Calculated properties

* ZrPS (C2/m), Te_S, 1 in 10: LAK electronic DOS in a window of about ±0.4 eV centered on the Fermi energy 0.167 states/eV per atom
* HfCo2NiSi5 (P3m1): r2SCAN+rVV10 electronic DOS in a window of about ±0.4 eV centered on the Fermi energy 0.350 states/eV per atom
* TiTaC (R3m), Sc_Ta (site 1 of 2), 1 in 8: HSE12 electronic DOS in a window of about ±0.4 eV centered on the Fermi energy 0.362 states/eV per atom
* Mg3Y3Pt2Al (P31m): DFT-r2SCAN electronic DOS in a window of about ±0.4 eV centered on the Fermi energy 0.660 states/eV per atom
* YRh4Ga2Al (R-3m): DFT-PBEsol electronic DOS in a window of about ±0.4 eV centered on the Fermi energy 0.292 states/eV per atom
* ZrTiIr (C2/m), Y substituting for Zr, 1 in 12: DFT-HSE06 electronic DOS in a window of about ±0.4 eV centered on the Fermi energy 0.559 states/eV per atom
* AlIn2Ga3As2Sb4 (C222): MVS electronic DOS in a window of about ±0.4 eV centered on the Fermi energy 0.333 states/eV per atom
* χ-WCo3: DFT-r2SCAN electronic DOS in a window of about ±0.4 eV centered on the Fermi energy 0.615 states/eV per atom, electron spin polarization in an energy window around E_F -0.84 %, maximum local spin moment 0.588 μ_B
* Ti2VCN2 (I4mm), O_C, 1 in 5: MGGAC electronic DOS in a window of about ±0.4 eV centered on the Fermi energy 0.400 states/eV per atom, electron spin polarization in an energy window around E_F 22.17 %, net magnetic moment of the simulation cell (spin only) 7.559 μ_B, maximum local spin moment 1.704 μ_B
* Li3BaTa4O12 (Im-3), neutral Li vacancy, 40-atom cell: DFT-PBEsol (remark: doubtful: the average over energy may be far from the value at the Fermi level itself, and can even change the other way) electronic DOS in a window of about ±0.4 eV centered on the Fermi energy 0.105 states/eV per atom
* LaCu2GaGe (I4mm): HSE12s electronic DOS in a window of about ±0.4 eV centered on the Fermi energy 0.312 states/eV per atom
* Mn3AlTe6 (P1), P_Te (next to 5 Mn), 1 in 18: DFT-PBEsol electronic DOS in a window of about ±0.4 eV centered on the Fermi energy 0.592 states/eV per atom, electron spin polarization in an energy window around E_F -7.39 %, net magnetic moment of the simulation cell (spin only) 27.38 μ_B, maximum local spin moment 3.430 μ_B
* Ba3LaFe2O9 (P-3m1), neutral V_Ba (9-fold site), 30-atom cell: DFT-r2SCAN electronic DOS in a window of about ±0.4 eV centered on the Fermi energy 0.161 states/eV per atom, electron spin polarization in an energy window around E_F -13.12 %, net magnetic moment of the simulation cell (spin only) 12.03 μ_B, maximum local spin moment 2.528 μ_B
* La2Ni3IrGe4 (P4mm), neutral Ir_Ni (5-fold site), 30-atom cell: DFT-r2SCAN electronic DOS in a window of about ±0.4 eV centered on the Fermi energy 0.634 states/eV per atom
* YZrAs (I4/mmm): HISS electronic DOS in a window of about ±0.4 eV centered on the Fermi energy 0.720 states/eV per atom
* dimagnesium silicide (Pnma), As_Si, 1 in 16: DFT (LDA) electronic DOS in a window of about ±0.4 eV centered on the Fermi energy 0.215 states/eV per atom
* TiWCoPt (Pmmm), Pb substituting for Pt, 1 in 8: DFT-HSE06 electronic DOS in a window of about ±0.4 eV centered on the Fermi energy 0.541 states/eV per atom
* TiRhPtZn (I-4m2), Mn_Rh, 12.5% Mn: DFT-r2SCAN electronic DOS in a window of about ±0.4 eV centered on the Fermi energy 0.397 states/eV per atom, electron spin polarization in an energy window around E_F -7.46 %, net magnetic moment of the simulation cell (spin only) 2.729 μ_B, maximum local spin moment 3.712 μ_B
* HfNb2TiO8 (Imm2): r2SCAN+rVV10 electronic DOS in a window of about ±0.4 eV centered on the Fermi energy 0.563 states/eV per atom
* CaMo6S8 (R-3), I substituting for S (next to 1 Ca and 3 Mo), 6.25% I: DFT-HSE06 electronic DOS in a window of about ±0.4 eV centered on the Fermi energy 0.218 states/eV per atom
* SrMgCu10 (Pmmm), Pd substituting for Cu (site 4 of 5), 1 in 40: DFT-r2SCAN electronic DOS in a window of about ±0.4 eV centered on the Fermi energy 0.334 states/eV per atom
* CoCuAl4 (P3m1), Si_Al (next to 9 Al and 3 Cu), 1 in 16: DFT-HSE06 (remark: doubtful: the cells may be in different spin or electronic states, so their differences needn't come from the stated change) electronic DOS in a window of about ±0.4 eV centered on the Fermi energy 0.297 states/eV per atom, electron spin polarization in an energy window around E_F -8.08 %, net magnetic moment of the simulation cell (spin only) 6.108 μ_B, maximum local spin moment 1.734 μ_B
* YCoAl5 (P4/mmm), Fe substituting for Co, 16.7% Fe: DFT-PBEsol electronic DOS in a window of about ±0.4 eV centered on the Fermi energy 0.323 states/eV per atom
* spinel MgV2O4 (Fd-3m): DFT-PBEsol (remark: not the ground state) electronic DOS in a window of about ±0.4 eV centered on the Fermi energy 0.647 states/eV per atom, electron spin polarization in an energy window around E_F 73.28 %, maximum local spin moment 1.706 μ_B; vs experimental value: ordered moment 0.47 μB (for V, the component along c, at a low temperature, by neutron diffraction, on a single crystal)
* Sr6N2OF3 (C2/m): DFT-HSE06 electronic DOS in a window of about ±0.4 eV centered on the Fermi energy 0.230 states/eV per atom
* LaZnSi (P6_3/mmc), neutral Zn_i, 24-atom cell: DFT-HSE06 electronic DOS in a window of about ±0.4 eV centered on the Fermi energy 0.344 states/eV per atom
* AuNiSb (F-43m), Ag substituting for Au, 1 in 8: DFT-HSE06 electronic DOS in a window of about ±0.4 eV centered on the Fermi energy 0.413 states/eV per atom
* vanadium aluminium carbide MAX phase (P6_3/mmc), Ge_Al, 1 in 8: SOGGA electronic DOS in a window of about ±0.4 eV centered on the Fermi energy 0.533 states/eV per atom
* Cu8Al3 (C2/m), Pb_Al (next to 1 Al and 11 Cu), 16.7% Pb: DFT-HSE06 electronic DOS in a window of about ±0.4 eV centered on the Fermi energy 0.213 states/eV per atom
* NbPdGe (P-62m), neutral Pd_Ge (next to 3 Nb and 6 Pd), 27-atom cell: MS-PBEl electronic DOS in a window of about ±0.4 eV centered on the Fermi energy 0.632 states/eV per atom
* Ta4W2Mo3 (P-3m1), Ti_Mo (8-fold site), 1 in 12: DFT-PBEsol electronic DOS in a window of about ±0.4 eV centered on the Fermi energy 0.684 states/eV per atom
* RhIn5 (I4/mcm), neutral V_In (9-fold site), 24-atom cell: r2SCAN+SOC electronic DOS in a window of about ±0.4 eV centered on the Fermi energy 0.361 states/eV per atom